Q: What does LDA give for a sheet of InSiTe3 (+3% biaxial strain in its plane)?
A: The directionally averaged hole effective mass (harmonic mean) is 0.329 m_0, the strain energy is 15.46 meV atom⁻¹ and the average in-plane stress σ$_{2D}$ (+ tensile, − compressive) is 1.962 N/m.

Task: estimate the N12 result for Br$_{6}$C$_{6}$ [P2$_{1}$/c].
Answer: directionally averaged hole effective mass (harmonic mean) 2.512 m_0

Q: What does rev-vdW-DF2 give for Ca$_{4}$SSb$_{2}$ [I4/mmm]?
A: The directionally averaged hole effective mass (harmonic mean) is 0.281 m_0.

Q: What does PBEsol give for HgPbS$_{2}$ [P3m1] (at 2 GPa)?
A: The directionally averaged hole effective mass (harmonic mean) is 0.607 m_0.

Task: estimate the rVV10 result for As$_{2}$C$_{2}$O$_{6}$S$_{2}$ [C2/c] (at 6 GPa).
Answer: directionally averaged hole effective mass (harmonic mean) 0.742 m_0

Q: What does r2SCAN give for As2SnTeSe4 [P1] (on the lattice of Sb2SnTeSe4) (remark: doubtful)?
A: The directionally averaged hole effective mass (harmonic mean) is 0.840 m_0.

Q: What does r²SCAN+rVV10 give for S$_{3}$Zr [P2$_{1}$/m] (-1.5% [001] uniaxial strain) (remark: doubtful)?
A: The directionally averaged hole effective mass (harmonic mean) is 0.959 m_0.
As measured, unstrained S3Zr (P21/m) has a hole mass of 0.49 m_e (along a, nano-ARPES).

Task: estimate the MS2 result for BeP$_{2}$ [P2$_{1}$/c] (at 5 GPa).
Answer: directionally averaged hole effective mass (harmonic mean) 0.456 m_0

Q: What does r²SCAN+rVV10 give for C$_{18}$H$_{4}$F$_{4}$N$_{4}$S$_{4}$ [P$\bar{1}$] (at 3 GPa)?
A: The directionally averaged hole effective mass (harmonic mean) is 1.259 m_0.

Q: What does rSCAN give for Nb2O5 [C2/m] (+3.38% shear strain between [100] and [010])?
A: The directionally averaged hole effective mass (harmonic mean) is 1.227 m_0.

Q: What does GLLB-SC give for chalcopyrite AlCuSe$_{2}$ ((100) plane strained biaxially by -1.5%)?
A: The directionally averaged hole effective mass (harmonic mean) is 0.480 m_0.

Task: estimate the r2SCAN result for CdMg$_{2}$Te$_{4}$Zn [C2].
Answer: directionally averaged hole effective mass (harmonic mean) 0.342 m_0 and ΔE vs. P$\bar{4}$m2 order -3.134 meV atom⁻¹